When HgCl₂ (P4₂/mnm) is calculated with HSE06+D3, the maximum phonon frequency ω_max at Γ (HSE06, no NAC) is 361 cm⁻¹, the fraction of the total IR intensity in the strongest line (HSE06) is 64 %, the HSE06 integrated intensity of the strongest infrared band is 164 km/mol per formula unit, the HSE06 total integrated infrared absorption intensity per unit volume is 3.08 km/mol per Å³ and the frequency ω of the mode with the highest IR intensity at the HSE06 level is 361 cm⁻¹. We ran HSE06 hybrid DFT on rock-salt GaN (Fm3̄m) and found that its maximum phonon frequency ω_max at Γ (HSE06, no NAC) is 257 cm⁻¹, its HSE06 integrated intensity of the strongest infrared band is 3180 km/mol per formula unit, its HSE06 total integrated infrared absorption intensity per unit volume is 170.61 km/mol per Å³, its fraction of the total IR intensity in the strongest line (HSE06) is 100 % and its frequency ω of the mode with the highest IR intensity at the HSE06 level is 257 cm⁻¹. In the lab, GaN (F-43m) shows a highest zone-centre phonon of 552 cm⁻¹. We ran HSE06 hybrid DFT on Ag₂MgGeS₄ (I4̄2m) and found that its maximum phonon frequency ω_max at Γ (HSE06, no NAC) is 381 cm⁻¹, its HSE06 integrated intensity of the strongest infrared band is 722 km/mol per formula unit, its HSE06 total integrated infrared absorption intensity per unit volume is 12.32 km/mol per Å³, its fraction of the total IR intensity in the strongest line (HSE06) is 32 % and its frequency ω of the mode with the highest IR intensity at the HSE06 level is 371 cm⁻¹. We ran HSE06+D3 on GeAs2 (Pnma) (remark: relaxed again to a volume 9% smaller than its try's) and found that its maximum phonon frequency ω_max at Γ (HSE06, no NAC) is 321 cm⁻¹, its fraction of the total IR intensity in the strongest line (HSE06) is 44 %, its HSE06 integrated intensity of the strongest infrared band is 113 km/mol per formula unit, its HSE06 total integrated infrared absorption intensity per unit volume is 3.93 km/mol per Å³ and its frequency ω of the mode with the highest IR intensity at the HSE06 level is 262 cm⁻¹. When PO₂F (Pna2₁) is calculated with HSE06+D3 (remark: relaxed again to a b axis 12% shorter than its try's), the maximum phonon frequency ω_max at Γ (HSE06, no NAC) is 1409 cm⁻¹, the fraction of the total IR intensity in the strongest line (HSE06) is 28 %, the HSE06 integrated intensity of the strongest infrared band is 649 km/mol per formula unit, the HSE06 total integrated infrared absorption intensity per unit volume is 45.71 km/mol per Å³ and the frequency ω of the mode with the highest IR intensity at the HSE06 level is 995 cm⁻¹. When InSbS (Pnma) is calculated with HSE06+D3 (remark: relaxed again to a volume 8% smaller than its try's), the maximum phonon frequency ω_max at Γ (HSE06, no NAC) is 290 cm⁻¹, the fraction of the total IR intensity in the strongest line (HSE06) is 36 %, the HSE06 integrated intensity of the strongest infrared band is 399 km/mol per formula unit and the HSE06 total integrated infrared absorption intensity per unit volume is 14.31 km/mol per Å³. When Zn₄In₅RhV₂O₁₈ (C2/m) is calculated with HSE06 hybrid DFT, the maximum phonon frequency ω_max at Γ (HSE06, no NAC) is 859 cm⁻¹, the dS/dΩ of the strongest Raman line with ω > 50 cm⁻¹ (HSE06) is 413.9 10⁻⁹ per cm and steradian, the total Raman dS/dΩ (HSE06, non-LO modes with ω > 50 cm⁻¹) is 1094.4 10⁻⁹ per cm and steradian, the fraction of the total integrated Raman intensity in the strongest peak (HSE06) is 38 % and the wavenumber of the most intense Raman band calculated with HSE06 is 859 cm⁻¹. When Mg₆ZrS₈ (Fm3̄m) is calculated with HSE06 hybrid DFT, the maximum phonon frequency ω_max at Γ (HSE06, no NAC) is 360 cm⁻¹, the HSE06 integrated intensity of the strongest infrared band is 7129 km/mol per formula unit, the HSE06 total integrated infrared absorption intensity per unit volume is 30.05 km/mol per Å³, the fraction of the total IR intensity in the strongest line (HSE06) is 84 % and the frequency ω of the mode with the highest IR intensity at the HSE06 level is 221 cm⁻¹. We ran HSE06 hybrid DFT on LiCuO2 (I41/amd) and found that its maximum phonon frequency ω_max at Γ (HSE06, no NAC) is 701 cm⁻¹. When KFe(SeO3)2 (P-3m1) is calculated with HSE06 hybrid DFT, the maximum phonon frequency ω_max at Γ (HSE06, no NAC) is 849 cm⁻¹, the HSE06 integrated intensity of the strongest infrared band is 3812 km/mol per formula unit, the HSE06 total integrated infrared absorption intensity per unit volume is 38.23 km/mol per Å³, the fraction of the total IR intensity in the strongest line (HSE06) is 55 % and the frequency ω of the mode with the highest IR intensity at the HSE06 level is 702 cm⁻¹. When SrCaMn₂Bi₂H₂ (P4mm) is calculated with HSE06 hybrid DFT, the maximum phonon frequency ω_max at Γ (HSE06, no NAC) is 838 cm⁻¹, the HSE06 integrated intensity of the strongest infrared band is 6437 km/mol per formula unit, the HSE06 total integrated infrared absorption intensity per unit volume is 73.52 km/mol per Å³, the fraction of the total IR intensity in the strongest line (HSE06) is 50 % and the frequency ω of the mode with the highest IR intensity at the HSE06 level is 777 cm⁻¹. When K₅Ni₂O₄F (P4/nmm) is calculated with HSE06 hybrid DFT, the maximum phonon frequency ω_max at Γ (HSE06, no NAC) is 913 cm⁻¹. When BaMn₂VO₄(AsO₄) (R3) is calculated with HSE06 hybrid DFT, the maximum phonon frequency ω_max at Γ (HSE06, no NAC) is 968 cm⁻¹, the HSE06 integrated intensity of the strongest infrared band is 3555 km/mol per formula unit, the HSE06 total integrated infrared absorption intensity per unit volume is 47.63 km/mol per Å³, the fraction of the total IR intensity in the strongest line (HSE06) is 42 % and the frequency ω of the mode with the highest IR intensity at the HSE06 level is 741 cm⁻¹. We ran HSE06 hybrid DFT on Mn₅H₂F₈ (C2/m) and found that its maximum phonon frequency ω_max at Γ (HSE06, no NAC) is 1136 cm⁻¹. When AgHgCdInS₄ (Pc) is calculated with HSE06 hybrid DFT, the maximum phonon frequency ω_max at Γ (HSE06, no NAC) is 320 cm⁻¹, the HSE06 integrated intensity of the strongest infrared band is 476 km/mol per formula unit, the HSE06 total integrated infrared absorption intensity per unit volume is 11.59 km/mol per Å³, the fraction of the total IR intensity in the strongest line (HSE06) is 20 % and the frequency ω of the mode with the highest IR intensity at the HSE06 level is 203 cm⁻¹. When Ba2Be2ZrO6 (R-3m) is calculated with HSE06 hybrid DFT, the maximum phonon frequency ω_max at Γ (HSE06, no NAC) is 952 cm⁻¹, the HSE06 integrated intensity of the strongest infrared band is 4645 km/mol per formula unit, the HSE06 total integrated infrared absorption intensity per unit volume is 69.36 km/mol per Å³, the fraction of the total IR intensity in the strongest line (HSE06) is 45 % and the frequency ω of the mode with the highest IR intensity at the HSE06 level is 950 cm⁻¹.